Formation energy, by material and method

Li2HfO3 (C2/c): calculated: DFT (r2SCAN) -3.007 eV/atom; r2SCAN+rVV10 -3.044 eV/atom; DFT (PBE) -2.767 eV/atom; hybrid DFT (HSE06) -2.872 eV/atom; DFT (PBEsol) -2.913 eV/atom | experiment: -1774 kJ/mol, or -3.0644 eV/atom (formation enthalpy, monoclinic, 298 K)
alpha-Zr(SO4)2: calculated: DFT (r2SCAN) -2.044 eV/atom; r2SCAN+rVV10 -2.099 eV/atom | experiment: -2217.1 kJ/mol, or -2.089 eV/atom (formation enthalpy, 298 K); -2243.5 kJ/mol, or -2.1138 eV/atom (formation enthalpy, 298.15 K)
orthorhombic NaTaO3 (Pnma): calculated: hybrid DFT (HSE06) -2.736 eV/atom; MACE-MPA-0 (machine-learned potential) -2.814 eV/atom; DFT (PBEsol) -2.728 eV/atom; DFT (r2SCAN) -2.898 eV/atom; PBE0 -2.756 eV/atom | experiment: -1378 kJ/mol, or -2.856 eV/atom (formation enthalpy, orthorhombic perovskite, powder, 298 K, oxide melt solution calorimetry with thermochemical cycle)
Pt5Se4 (P21/c): calculated: DFT (PBE) -0.309 eV/atom; DFT (LDA) -0.335 eV/atom; DFT (PBEsol) -0.322 eV/atom; hybrid DFT (HSE06) -0.435 eV/atom; SCAN -0.444 eV/atom | experiment: -58 kcal/mol, or -0.279 eV/atom (formation enthalpy, 298 K); -63.4 kcal/mol, or -0.305 eV/atom (formation enthalpy, 298 K); -265.4 kJ/mol, or -0.3056 eV/atom (formation enthalpy, 298 K)